orthorhombic Ni1 Pd1 V1 in Pmmn | DFT-r2SCAN | average volume per atom: 12.8 Å³/atom
triclinic Hf1 O20 Ta7 in P1 | DFT-r2SCAN | average volume per atom: 12.2 Å³/atom
monoclinic O8 P2 Pb1 Ti1 in C2/c | DFT-r2SCAN | average volume per atom: 13.3 Å³/atom
V3Se3S in P21/m | DFT-r2SCAN | average volume per atom: 20.8 Å³/atom
orthorhombic bismuth sulfide | vdW-DF-cx | average volume per atom: 24.3 Å³/atom; vs experimental value: volume 24.91 Å³/atom (diffraction)
orthorhombic Ca3 Ge5 Lu2 in Cmcm | DFT-r2SCAN | average volume per atom: 22.9 Å³/atom
Nb2AuN in Cmcm | DFT-r2SCAN | average volume per atom: 14.3 Å³/atom
cubic Al1 Re1 Ti2 in Fm-3m | DFT-PBEsol | average volume per atom: 15.1 Å³/atom
cubic Mn1 O4 Sc2 in Fd-3m | r2SCAN+U+rVV10 | average volume per atom: 12.2 Å³/atom
orthorhombic Cs1 Cu1 S2 Se1 Ti1 in Pnma | r2SCAN+rVV10 | average volume per atom: 23.4 Å³/atom
monoclinic Co1 Ho3 I3 in P2_1/m | DFT-r2SCAN | average volume per atom: 31.0 Å³/atom
trigonal Ni1 Pt2 in P-3m1 | r2SCAN+rVV10 | average volume per atom: 14.0 Å³/atom